First-principles data

| Formula | Symmetry | experiment | Theory | Volume [Å³ per atom] |
|---|---|---|---|---|
| W3CrB4 | Imm2 | - | GGA-PBEsol | 9.8 |
| orthorhombic CdPb3SSe3 | #44 | - | rVV10 | 28.2 |
| CsPbCl2Br | P4/mbm | - | HSE06 | 37.5 |
| monoclinic AsSe2 | #5 | - | r2SCAN+D3(BJ) | 26.5 |
| cubic Al12Re | #204 | - | r²SCAN | 16.1 |
| MoRh5Ga4 | P4/mmm | - | r2SCAN+rVV10 | 13.6 |
| tetragonal FeMn2GeN | #140 | - | PET-OMat-S (machine-learned potential) | 10.8 |
| orthorhombic Zn5S3Se2 | #44 | - | r²SCAN | 20.8 |
| ilmenite SnZnO3 | - | - | GGA-PBEsol | 11.5 |
| Rb2CaZn2SeS3 | Cm | - | GGA-PBEsol | 25.0 |
| RbBa2BiO5 | Immm | - | r²SCAN | 19.1 |
| Ta2W5 | C2/m | - | PET-OMAD-S (machine-learned potential) | 16.2 |
| cubic Ru5Mn3Ta4Hf4 | #215 | - | SevenNet-l3i5 (machine-learned potential) | 16.1 |
| SrSn5Te6 | C2/m | - | GGA-PBEsol | 32.2 |
| Ca2CuAu | Cmmm | - | LDA | 21.2 |
| hexagonal Au2Nb | #191 | volume = 16.89 Å³/atom (diffraction) | r2SCAN+SOC | 17.1 |